Within r²SCAN, the hafnium zirconium niobium nitride HfZr3Nb2N6 (P3m1, trigonal) is found to have a mean atomic volume of 12 Å³ per atom.

Within r²SCAN, intermetallic TaAg (P4/nmm, tetragonal) (+4.5% shear deformation between [110] and [001]) is found to have a mean nearest-neighbour distance of 2.748 Å, a distance from tantalum to the closest atom in its first coordination shell of 2.748 Å and a maximum distance from Ta to its first-shell neighbors of 3.403 Å.

intermetallic TiTa3Co8 (P3m1, trigonal) was studied in MACE-MPA-0 (machine-learned potential), where its second-order elastic constant C44 equals 51.61 GPa.

Within GGA-PBEsol, the calcium aluminum silicide CaAl2Si2 (P-3m1, trigonal) is found to have a density ρ of 2.410 g cm⁻³, a mean nearest-neighbour distance of 2.604 Å, an a of 4.134 Å, a lattice constant c of 6.994 Å and an average nearest-neighbor distance at the 6-coordinate Ca site of 3.005 Å. In the lab, it shows a = 4.137, c = 7.131 Å (trigonal CaAl2Si2-type, 298 K, single crystal X-ray diffraction).

the niobium bismuth iodide NbBiI (P3m1, trigonal) was studied in PBE+D3(BJ), where its electronic density of states near the Fermi level (within about 0.2 eV) equals 1.106 states/eV per atom and its average Fermi velocity equals 2.615 10⁵ m/s.

the titanium niobium chromium nitride Ti2Nb3CrN6 (P3m1, trigonal) (+2% [11-20] uniaxial strain) was studied in WC, where its electronic density of states near the Fermi level (within about 0.4 eV) equals 0.425 states/eV per atom, its spin polarization around the Fermi energy equals -1.80 % and its maximum atom-resolved spin moment equals 2.177 μB.

Within TPSS, the vanadium tantalum carbide VTaC2 (R-3m, rhombohedral) (+0.75% [0001] uniaxial strain) is found to have an electronic density of states near the Fermi level (within about 0.2 eV) of 0.406 states/eV per atom, an average Fermi velocity of 4.950 10⁵ m/s, an E_strained − E_unstrained of 0.756 meV per atom and a uniaxial stress (+ tensile, − compressive) of 3.573 GPa.

intermetallic NbMo4 (R-3m, rhombohedral) was studied in PET-OMAD-S (machine-learned potential), where its Hill shear modulus equals 33.41 GPa, its Young's modulus (Voigt–Reuss–Hill average) equals 95.49 GPa, its second-order elastic constant C11 equals 319.4 GPa, its second-order elastic constant C12 equals 155.9 GPa, its second-order elastic constant C13 equals 173.5 GPa and its second-order elastic constant C33 equals 381.1 GPa.

Within GGA-PBE, ordered Ta0.5Nb0.5W (C2/m, monoclinic) (ordered, space group C2/m, 67% unlike pairs) is found to have a mean atomic volume of 17 Å³ per atom.

Within TPSS, fluorite-type platinum dialuminide (Fm-3m, cubic) is found to have an E_f of -0.8 eV per atom. When it is measured, the formation enthalpy is -252 kJ/mol (quoted from the de Boer and Pretorius compilations).

Within GGA-PBEsol, YIn2GaN4 (I4/mmm) is found to have a mean atomic volume of 12 Å³ per atom.

Within PET-OMAD-S (machine-learned potential), VPt2Si3 (Pmc21) (+2.4% biaxial strain in the (001) plane) is found to have a mean atomic volume of 15 Å³ per atom.

Within PBE0, Li3PS4 (Pmn21) is found to have a calculated band gap of 4.7 eV.

A two-dimensional (2D) nanosheet of indium gallium selenide In5GaSe6 (+2.4% in-plane biaxial strain) was studied in DFT-LDA, where its E_strained − E_unstrained equals 9.102 meV per atom and its mean normal membrane stress (tension positive) equals 1.721 N/m.

Within HSE, YSc2N3 (P4/mmm) (+0.75% biaxial strain in the (100) plane) is found to have a calculated direct band gap of 0.890 eV.

Within revPBE, B1 zinc selenide is found to have an electronic density of states near the Fermi level (within about 0.2 eV) of 0.275 states/eV per atom, an average Fermi velocity of 4.496 10⁵ m/s, a Hill shear modulus of 33.47 GPa, a Young's modulus (Voigt–Reuss–Hill average) of 85.89 GPa, a second-order elastic constant C11 of 107.1 GPa and a second-order elastic constant C12 of 45.39 GPa. Experiment gives ZnSe (F-43m) a shear modulus of 28.9 GPa (polycrystal, ultrasonic pulse-echo overlap) and a Young's modulus of 69 GPa.

In4BP5 (Cm) (+2% biaxial strain in the (001) plane) was studied in GGA-PBE, where its E_strained − E_unstrained equals 6.292 meV per atom and its half-trace of the in-plane stress tensor (compression negative) equals 2.207 GPa.

LiAuAsCl (Pmmn, orthorhombic) was studied in GGA-PBEsol, where its density ρ equals 6.643 g cm⁻³ and its mean nearest-neighbour distance equals 2.479 Å.

Within r²SCAN, a two-dimensional (2D) nanosheet of antimony oxysulfide (Sb2OS2) is found to have an EA of 3.3 eV.

Within PET-OMAD-S (machine-learned potential), GaCN2 (P63/mmc, hexagonal) is found to have a Hill shear modulus of 58.39 GPa, a Young's modulus (Voigt–Reuss–Hill average) of 138.3 GPa, a second-order elastic constant C11 of 109.5 GPa, a second-order elastic constant C12 of 18.75 GPa, a second-order elastic constant C13 of 34.48 GPa and a second-order elastic constant C33 of 365.7 GPa.

intermetallic Ag5InSn2 (Pmm2, orthorhombic) was studied in GGA-PBE, where its maximum distance from In to its first-shell neighbors equals 3.282 Å.

Within GGA-PBEsol, BaMgOS (R3m, rhombohedral) is found to have an E_f of -1.9 eV per atom.

intermetallic LuGa3 (Pm-3m, cubic) (+3% [111] uniaxial strain) was studied in GGA-PBE, where its calculated band gap equals 0.0 eV. Experiment gives unstrained LuGa3 (Pm-3m) a band gap of 0 eV (a metal, no gap).

GaBP2 (P-4m2, tetragonal) was studied in MACE-MPA-0 (machine-learned potential), where its second-order elastic constant C44 equals 68.04 GPa.